According to r2SCAN, hexagonal CeYCo6B4 (P6/mmm) has a K_0 of 212 GPa.
At the PBE level, tetragonal PrCoSi3 (I4mm) shows a K_0 of 118 GPa.
At the r2SCAN level, tetragonal CaY3Au6 (P4/mmm) shows a K_0 of 90 GPa.
At the r2SCAN+rVV10 level, TlRh2SbO6 (P63/m) shows a K_0 of 71 GPa.
At the r2SCAN level, Zr2Hg3Ge2Te2 (I4/mmm) shows a K_0 of 37 GPa.
At the r2SCAN+U level, rhombohedral CrWO3F3 (R3) shows a K_0 of 33 GPa.
At the r2SCAN level, tetragonal ScCu2Si2 (I4/mmm) shows a K_0 of 131 GPa.
At the r2SCAN+rVV10 level, rhombohedral Rb2Mg(TeO3)2 (R-3m) shows a K_0 of 55 GPa.
At the r2SCAN level, cubic La3Tl (Pm-3m) shows a K_0 of 36 GPa.
According to r2SCAN+rVV10, CsPtAlO4 (Pmmn) has a K_0 of 89 GPa.
At the r2SCAN+rVV10 level, RbLiCrO4 (P63) shows a K_0 of 36 GPa.
At the r2SCAN level, tetragonal Ba3ZnON2 (P4/mmm) shows a K_0 of 64 GPa.
According to r2SCAN, hexagonal CoWN2 (P6_3/mmc) has a K_0 of 288 GPa.
According to r2SCAN, zinc-blende cadmium telluride (F-43m) has a K_0 of 40 GPa. In the lab, CdTe (F-43m) shows a bulk modulus of 42 GPa (zincblende, powder, high-pressure XRD).
At the r2SCAN+rVV10 level, monoclinic SrV2O6 (strontium metavanadate) (C2/m) shows a K_0 of 37 GPa.
At the r2SCAN level, ReCoOs2Ir4 (P4/nmm) shows a K_0 of 352 GPa.